First-principles data

At the GW (G0W0 from PBE) level, trigonal Al4SSe2Te (P3m1) shows a computed direct gap Eg,dir of 2.373 eV.
According to hybrid DFT (HSE06), CuPt-ordered As2GaIn has a computed direct gap Eg,dir of 0.481 eV. Measurements on Ga0.5In0.5As (alloy, F-43m) find a band gap of 0.75 eV.
At the HSE06@PBE level, orthorhombic O2SZn3 (Cmc21) shows a computed direct gap Eg,dir of 2.681 eV.
At the HSE06@PBE level, orthorhombic AlInMgO4 (Imma) (uniaxial strain ∥ [001]: -1%) shows a computed direct gap Eg,dir of 4.269 eV.
According to HSE06@PBE, Sn2HfZrO6 (Fm-3m) has a computed direct gap Eg,dir of 2.735 eV.
At the hybrid DFT (HSE06) level, cubic As3Ga4P (P-43m) shows a computed direct gap Eg,dir of 1.431 eV. Measurements on As3Ga4P (alloy, F-43m) find a band gap of 1.72 eV (film, photoluminescence).
At the DFT-PBE level, trigonal SeTe3W2 (P3m1) (+2.4% strain along the [11-20] axis, no transverse cell relaxation) shows a computed direct gap Eg,dir of 0.735 eV.
At the HSE06@PBE level, tetragonal HfO8Zr3 (P-4m2) ((001) in-plane biaxial strain of +2.25%, no out-of-plane cell relaxation) shows a computed direct gap Eg,dir of 5.897 eV.
According to PBE0, Ge4SSe3 (Pm) has a computed direct gap Eg,dir of 2.284 eV.
According to DFT-PBE, monoclinic Nb2O5 (P2/m) has a computed direct gap Eg,dir of 2.471 eV. In the lab, Nb2O5 (orthorhombic, Pbam) shows a band gap of 3.5 eV.
At the DFT-PBEsol level, tetragonal LaNbO8Si2 (I-4m2) ((001) plane strained biaxially by +0.75%) shows a computed direct gap Eg,dir of 2.302 eV.
At the PBE+D3 level, rhombohedral CdO2Sr (R-3m) shows a computed direct gap Eg,dir of 2.434 eV.